Calculated properties

Within DFT (PBE), Bi2TeO6 (space group Cmce) is found to have a V/N of 14.0 Å^3/atom.
Within HSE06 hybrid DFT, CaWO4 (space group I4_1/amd) is found to have a V/N of 15.2 Å^3/atom. In experiments on CaWO4 (I41/a), the volume is 13.02 Å³/atom (298 K, diffraction).
GdNi4P2 (space group P42/mnm) was studied in r2SCAN+rVV10, where its V/N equals 12.7 Å^3/atom.
Within r2SCAN meta-GGA, Ni3Pd3SiAs2 (space group P-62m) is found to have a V/N of 13.4 Å^3/atom.
Within r2SCAN meta-GGA, Fe2CrVO6 (space group R3) is found to have a V/N of 9.9 Å^3/atom.
BaBC3N3 (space group R-3c) was studied in r2SCAN meta-GGA, where its V/N equals 15.6 Å^3/atom.
BeB2O4 (space group Iba2) was studied in r2SCAN+rVV10, where its V/N equals 9.1 Å^3/atom.
Within r2SCANh, CaZn3S4 (space group P-43m) is found to have a V/N of 22.1 Å^3/atom.
CoNiAl2 (space group Fm-3m) was studied in r2SCAN meta-GGA, where its V/N equals 11.7 Å^3/atom.
Within r2SCAN meta-GGA, ScZr3Co4 (space group Im-3m) is found to have a V/N of 16.3 Å^3/atom.
LiBe2BS4 (space group Pc) was studied in DFT (PBE), where its V/N equals 14.8 Å^3/atom.
Within DFT (PBE), SrRu3Ir3As4 (space group P-6m2) is found to have a V/N of 16.1 Å^3/atom.
Within r2SCAN meta-GGA, HfNi3H4 (space group Pmn2_1) is found to have a V/N of 7.6 Å^3/atom.
Within r2SCAN meta-GGA, Cs2Mn2PN (space group P4mm) is found to have a V/N of 30.1 Å^3/atom.
Mn5ZrSi8O24 (space group P4/nbm) was studied in r2SCAN+U+rVV10, where its V/N equals 10.7 Å^3/atom.
Fe5B2P (space group I4/mcm) was studied in DFT (PBE), where its V/N equals 9.6 Å^3/atom. As measured, it has a volume of 9.70 Å³/atom (diffraction).
VMn4CoAl2 (space group R3m) was studied in r2SCAN meta-GGA, where its V/N equals 13.1 Å^3/atom.
Within r2SCAN meta-GGA, Pt2ZnAl (space group P4/mmm) is found to have a V/N of 14.3 Å^3/atom.
GdLuO3 (space group Cm) was studied in r2SCAN meta-GGA, where its V/N equals 13.7 Å^3/atom.
Within r2SCAN+rVV10, CsPdF5 (space group P-1) is found to have a V/N of 16.7 Å^3/atom.
Within r2SCAN meta-GGA, SmSn4Sb3Te2 (space group R-3m) is found to have a V/N of 31.5 Å^3/atom.
Al3CrO6 (space group R32) was studied in DFT (PBE), where its V/N equals 9.0 Å^3/atom.
AcHCl2 (space group P63/mmc) was studied in optB86b-vdW, where its V/N equals 24.3 Å^3/atom.
KRa2NpO6 (space group I4/m) was studied in r2SCAN meta-GGA, where its V/N equals 18.2 Å^3/atom.
Sr2SiB2O7 (space group P-421m) was studied in HSE06 hybrid DFT, where its V/N equals 11.1 Å^3/atom.
BaCo2In9 (space group P6/mmm) was studied in r2SCAN meta-GGA, where its V/N equals 23.5 Å^3/atom.
Lu3CN (space group P3m1) was studied in HSE06 hybrid DFT, where its V/N equals 17.9 Å^3/atom.
Co3Al2Si2 (space group Cmmm) was studied in r2SCAN meta-GGA, where its V/N equals 11.8 Å^3/atom.
Within r2SCAN meta-GGA, HgAuSCl (space group P2_1/m) is found to have a V/N of 26.8 Å^3/atom.
Within r2SCAN+rVV10, U2O2Te (space group I4/mmm) is found to have a V/N of 20.1 Å^3/atom.
Ni3InC (space group Pm-3m) (non-spin-polarized) was studied in r2SCAN meta-GGA, where its V/N equals 11.3 Å^3/atom.
Within DFT (PBE), Li2CaHfF8 (space group I-4) is found to have a V/N of 11.8 Å^3/atom. In the lab, Li2CaHfF8 (I-4) shows a volume of 11.43 Å³/atom (diffraction).